Relaxed structures from a DFT study of Ta on Si's site in ZrSiO4 (I41/amd)

They can include metastable forms and reference structures, such as a clean host or a free molecule. Learned potentials proposed many of the starting structures, and made any amorphous part.

A periodic cell (O64Si15TaZr16, atomic moments summing to 0.7 μB), relaxed in r2SCAN with forces of up to 0.13 eV/Å left:
96
Lattice="6.6226 -6.6226 5.988 6.6226 6.6226 5.988 -6.6226 -6.6226 5.988" pbc="T T T"
O 1.204 -1.607 2.642
O -1.227 -1.627 2.682
Si 0.004 -1.641 3.737
Zr 3.352 1.67 3.802
O 3.298 -2.854 4.156
O 3.309 -0.419 4.18
O 0.008 -2.873 4.797
O 0.066 -0.439 4.833
Zr 0.001 -4.962 5.239
Si 3.315 -1.648 5.238
O -4.524 -5.026 5.643
O 4.525 -4.898 5.645
O -2.09 -4.97 5.678
O 2.09 -4.955 5.679
O 4.553 1.662 5.687
O 2.11 1.641 5.763
O 2.11 -1.665 6.321
O 4.544 -1.652 6.295
Si -3.322 -4.966 6.739
Si 3.322 -4.958 6.74
Zr 0.012 -1.668 6.716
Zr 6.633 -1.611 6.674
Zr 6.612 4.93 6.674
Si 3.347 1.654 6.783
O 6.422 -6.272 6.913
O 6.825 -3.654 6.914
O -0.001 -6.177 7.145
O 0.001 -3.749 7.145
O 6.628 0.446 7.169
O 6.618 2.873 7.169
O -3.356 -6.166 7.833
O 3.335 -6.19 7.795
O 3.356 -3.758 7.834
O -3.336 -3.735 7.794
O 3.37 0.428 7.839
O 3.35 2.877 7.843
Zr -3.327 -8.258 8.233
Zr 3.313 -8.273 8.232
Si 0 -4.963 8.22
Ta 6.622 -4.963 8.233
Zr 3.327 -1.666 8.231
Si 6.623 1.66 8.244
O -1.233 -8.216 8.625
O 1.217 -8.235 8.621
O -1.216 -1.691 8.62
O 1.233 -1.71 8.625
O 5.419 -1.695 8.631
O 7.851 -1.676 8.67
O -1.213 -4.958 9.294
O 1.213 -4.967 9.295
O 5.409 1.658 9.319
O 7.837 1.661 9.319
O 7.932 -4.759 9.55
O 5.313 -5.169 9.552
Si -0.007 -8.239 9.681
Si 0.007 -1.687 9.681
Si 6.619 -1.663 9.725
Zr 3.328 1.65 9.746
Zr 9.918 1.671 9.748
Zr 3.271 -4.973 9.789
O 3.325 -0.449 10.143
O 3.299 -9.502 10.169
O 3.273 -7.062 10.153
O 3.314 -2.882 10.169
O 9.973 -2.864 10.154
O 9.947 -0.423 10.168
O -0.018 -9.475 10.7
O 0.019 -0.45 10.7
O 0.002 -7.033 10.777
O -0.002 -2.893 10.777
O 6.558 -2.865 10.82
O 6.616 -0.43 10.786
Zr 0 -11.585 11.122
Si 3.311 -8.273 11.226
Zr -0.001 -4.962 11.226
Si 3.309 -1.654 11.226
Si 9.935 -1.652 11.226
Zr 6.623 -4.964 11.327
O 2.07 -4.965 11.675
O 4.513 -4.942 11.753
O 4.54 -8.261 12.283
O 2.1 -8.236 12.3
O 8.706 -1.664 12.283
O 11.146 -1.688 12.299
O 2.08 -1.649 12.283
O 4.514 -1.637 12.309
Zr 6.613 -1.635 12.706
Si 3.276 -4.955 12.771
O 6.625 -6.195 13.172
O 6.621 -3.731 13.171
O 3.272 -6.179 13.832
O 3.252 -3.729 13.827
Zr 3.311 -8.275 14.221
Si 6.623 -4.963 14.221
O 5.39 -4.96 15.268
O 7.856 -4.965 15.268

A periodic cell (O64Si15TaZr16, charge -2, atomic moments summing to 0.7 μB), relaxed in r2SCAN with forces of up to 0.23 eV/Å left:
96
Lattice="6.6226 -6.6226 5.988 6.6226 6.6226 5.988 -6.6226 -6.6226 5.988" pbc="T T T"
O -1.169 -1.879 2.649
O 1.258 -1.665 2.694
Si 0.012 -1.69 3.733
Zr 3.318 1.665 3.791
O 3.363 -2.854 4.166
O 3.327 -0.424 4.179
O 0.012 -2.873 4.844
O -0.043 -0.436 4.772
Zr -0.024 -4.957 5.242
Si 3.314 -1.643 5.243
O 2.05 -4.774 5.564
O 4.467 -5.07 5.713
O -4.545 -4.917 5.674
O -2.111 -4.948 5.681
O 2.168 1.681 5.732
O 4.586 1.667 5.697
O 2.084 -1.636 6.3
O 4.519 -1.631 6.325
Si 3.177 -4.997 6.724
Zr -0.011 -1.654 6.727
Zr 6.614 -1.645 6.718
Zr 6.641 4.953 6.704
Si -3.336 -4.956 6.753
Si 3.382 1.701 6.79
O 6.751 -6.287 7.029
O 6.485 -3.672 7.092
O 6.647 2.85 7.139
O -0.048 -6.164 7.155
O -0.008 -3.737 7.172
O 6.616 0.418 7.177
O 2.646 -6.269 7.54
O -3.332 -6.185 7.809
O 3.307 -3.773 7.789
O -3.321 -3.744 7.831
O 3.346 0.455 7.839
O 3.372 2.922 7.851
Zr -3.292 -8.264 8.232
Zr 3.382 -8.078 8.24
Zr 3.315 -1.662 8.244
Si 6.62 1.653 8.225
Si 0.016 -4.959 8.251
Ta 6.244 -4.996 8.469
O 1.232 -8.304 8.647
O 4.708 -6.116 8.574
O -1.224 -1.671 8.644
O 1.223 -1.686 8.639
O -1.21 -8.236 8.665
O 7.837 -1.691 8.679
O 5.399 -1.618 8.677
O -1.221 -4.979 9.307
O 1.21 -4.902 9.345
O 5.415 1.655 9.32
O 7.846 1.662 9.277
O 7.899 -4.958 9.458
Si 0.024 -8.282 9.72
Si 0.002 -1.671 9.704
Si 6.619 -1.64 9.747
Zr 3.305 1.705 9.735
Zr 9.92 1.67 9.744
Zr 3.465 -4.976 9.761
O 3.345 -2.834 10.14
O 3.321 -9.495 10.187
O 3.168 -7.067 10.217
O 10.016 -2.861 10.158
O 3.296 -0.404 10.173
O 9.865 -0.432 10.168
O 0.017 -0.437 10.733
O -0.009 -9.505 10.778
O 0.024 -7.067 10.803
O -0.02 -2.868 10.797
O 6.593 -2.849 10.823
O 6.658 -0.413 10.806
Zr 0.048 -4.966 11.213
Si 9.925 -1.655 11.238
Si 3.333 -1.637 11.226
Zr -0.018 -11.617 11.268
Si 3.278 -8.291 11.252
Zr 6.686 -4.939 11.308
O 2.084 -4.952 11.71
O 4.539 -4.985 11.676
O 2.08 -8.32 12.346
O 4.514 -8.261 12.308
O 8.693 -1.812 12.259
O 2.117 -1.691 12.298
O 4.55 -1.627 12.303
O 11.149 -1.555 12.301
Si 3.319 -4.967 12.742
Zr 6.658 -1.644 12.747
O 6.613 -6.209 13.211
O 6.567 -3.727 13.224
O 3.314 -6.191 13.814
O 3.348 -3.744 13.816
Zr 3.303 -8.281 14.239
Si 6.608 -4.969 14.262
O 5.39 -4.987 15.338
O 7.842 -4.96 15.309

A periodic cell (O64Si15TaZr16, charge -2, atomic moments summing to 0.7 μB), relaxed in r2SCAN with forces of up to 0.23 eV/Å left:
96
Lattice="6.6226 -6.6226 5.988 6.6226 6.6226 5.988 -6.6226 -6.6226 5.988" pbc="T T T"
O 1.223 -1.692 2.689
O -1.215 -1.621 2.691
Si 0.003 -1.672 3.759
Zr 3.158 1.665 3.773
O 3.326 -2.907 4.185
O 3.278 -0.477 4.152
O -0.036 -2.899 4.818
O 0.03 -0.462 4.835
Zr 0.023 -4.977 5.241
Si 3.289 -1.674 5.238
O -2.05 -5.16 5.563
O 2.111 -4.986 5.681
O 4.545 -5.017 5.674
O -4.467 -4.864 5.712
O 4.538 1.64 5.722
O 2.084 1.674 5.687
O 2.073 -1.684 6.315
O 4.506 -1.621 6.31
Si -3.177 -4.937 6.724
Zr 6.605 -1.641 6.704
Zr 6.632 4.956 6.718
Si 3.336 -4.978 6.753
Zr -0.035 -1.667 6.759
Si 3.304 1.655 6.755
O 6.495 -3.646 7.03
O 6.761 -6.261 7.091
O 6.599 0.462 7.138
O 0.009 -6.197 7.171
O 0.048 -3.77 7.155
O 6.63 2.893 7.178
O -2.645 -3.665 7.539
O -3.307 -6.161 7.788
O 3.32 -6.191 7.83
O 3.332 -3.75 7.81
O 3.274 0.432 7.827
O 3.308 2.879 7.827
Zr -3.315 -8.272 8.244
Zr 3.292 -1.67 8.232
Si 6.626 1.659 8.225
Zr 3.32 -8.275 8.252
Si -0.016 -4.975 8.251
Ta 7.002 -4.938 8.469
O 1.224 -8.262 8.644
O -1.223 -8.247 8.639
O 8.538 -3.818 8.575
O -1.232 -1.63 8.647
O 7.792 -1.433 8.638
O 1.21 -1.698 8.665
O 5.365 -1.646 8.682
O -1.21 -5.032 9.344
O 1.221 -4.955 9.307
O 5.4 1.649 9.276
O 7.83 1.657 9.32
O 5.346 -4.977 9.457
Si -0.002 -8.263 9.704
Si -0.024 -1.651 9.721
Si 6.611 -1.621 9.721
Zr 3.325 1.641 9.744
Zr 9.941 1.606 9.735
Zr 3.305 -4.976 9.779
O 3.38 -9.502 10.168
O 3.229 -7.072 10.158
O 3.296 -2.887 10.167
O 10.079 -2.866 10.216
O 3.259 -0.457 10.154
O 9.925 -0.439 10.188
O -0.018 -9.497 10.733
O 0.019 -7.066 10.797
O -0.024 -2.867 10.802
O 6.665 -2.875 10.76
O 0.008 -0.429 10.778
O 6.611 -0.439 10.833
Si 3.32 -8.279 11.238
Zr -0.048 -4.968 11.213
Si 3.309 -1.669 11.231
Zr 0.018 -11.562 11.268
Zr 6.559 -4.995 11.308
Si 9.968 -1.643 11.252
O 2.037 -4.978 11.685
O 4.455 -4.992 11.72
O 2.097 -8.378 12.301
O 4.552 -8.121 12.26
O 2.104 -1.681 12.313
O 4.539 -1.675 12.289
O 8.731 -1.673 12.308
O 11.165 -1.614 12.346
Zr 6.634 -1.658 12.714
Si 3.241 -5.012 12.778
O 6.678 -6.207 13.224
O 6.633 -3.725 13.211
O 3.25 -6.234 13.839
O 3.276 -3.767 13.828
Zr 3.241 -8.478 14.228
Si 6.638 -4.965 14.262
O 5.404 -4.974 15.309
O 7.855 -4.947 15.338
